First-principles data

When the (100) BaZrGe2 surface (Pmn21) (5.8 Å film) is calculated with PBE, the work function is 2.9 eV.
When the (110) surface of HfTi2 (C2/m) (8.6 Å film) is calculated with PBE, the work function is 3.4 eV.
We ran PBEsol on the (100) ZrTiSi2 surface (Pmn21) (3.7 Å film) and found that its work function is 4.1 eV.
We ran LDA on the (10-10) NbMn surface (R-3m) (4.3 Å film) (remark: doubtful) and found that its work function is 3.7 eV.
When the (10-10) ZrTi2N3 surface (P-3m1) (10.6 Å film) is calculated with r²SCAN, the work function is 4.0 eV.
When a slab cut parallel to the (110) plane of Li (about 11 Å thick, with Mg for the outermost Li) is calculated with PBEsol, the work function is 3.6 eV.
We ran LDA on the (001) surface plane of lautite (CuAsS) (5.4 Å film) (remark: doubtful) and found that its work function is 4.8 eV.
We ran LDA on a slab cut parallel to the (111) plane of La3In (about 9 Å thick) and found that its work function is 3.3 eV.
We ran LDA on the (100) surface of FeAs2 (Pnnm) (13.1 Å film) and found that its work function is 5.0 eV.
When the (10-10) surface of SrCu4As2 (R-3m) (3.6 Å film) is calculated with LDA, the work function is 3.8 eV.
We ran PBEsol on a slab cut parallel to the (100) plane of Ti2BC (about 9 Å thick (on the ordered crystal's own axes)) and found that its work function is 3.2 eV.
We ran LDA on a 2D sheet of graphite (C) (P63/mmc) (1 layer) (remark: doubtful) and found that its work function is 4.5 eV. When C (graphene monolayer, P63/mmc) is measured, the work function is 4.41 eV (monolayer, UPS).
When a slab cut parallel to the (100) plane of SrSnP (about 9 Å thick (on the ordered crystal's own axes), with Al for the outermost Sn) is calculated with PBE, the work function is 2.6 eV.
When the (10-10) AuCu3Sn4 surface (P-3m1) (10.8 Å film) is calculated with PBEsol, the work function is 4.4 eV.
We ran LDA on the (001) ZrGaH3 surface (Cmcm) (8.2 Å film) and found that its work function is 4.6 eV.
When the (110) Ti2CuAl surface (Pmmm) (6.9 Å film) is calculated with r²SCAN, the work function is 4.3 eV.
We ran AM05 on the (110) L10 FePd surface (5.7 Å film) and found that its work function is 4.4 eV.
When the (11-20) ZrTa2C3 surface (P-3m1) (9.6 Å film) is calculated with r2SCAN+SOC, the work function is 3.6 eV.
We ran revPBE on the (010) Na2LiRh3O6 surface (C2/m) (4.7 Å film) and found that its work function is 3.2 eV.
When the (010) TiW3 surface (Cmmm) (9.0 Å film) is calculated with PBE, the work function is 4.8 eV.
When the (100) Co2InSb surface (C2/m) (12.1 Å film) is calculated with PBEsol, the work function is 4.4 eV.
When the (0001) dhcp Co surface (6.0 Å film) is calculated with PBEsol, the work function is 5.2 eV. Experimentally, Co (hcp, P63/mmc) has a work function of 5.1 eV ((0001) face, 300 K, photoemission).
We ran PBE on the (100) MnP-type NiSi surface (7.7 Å film) and found that its work function is 4.8 eV. In the lab, NiSi (Pnma) shows a work function of 4.84 eV (approximate value).
When the (110) NiCuO4 surface (Imma) (4.0 Å film) is calculated with PBEsol, the work function is 6.8 eV.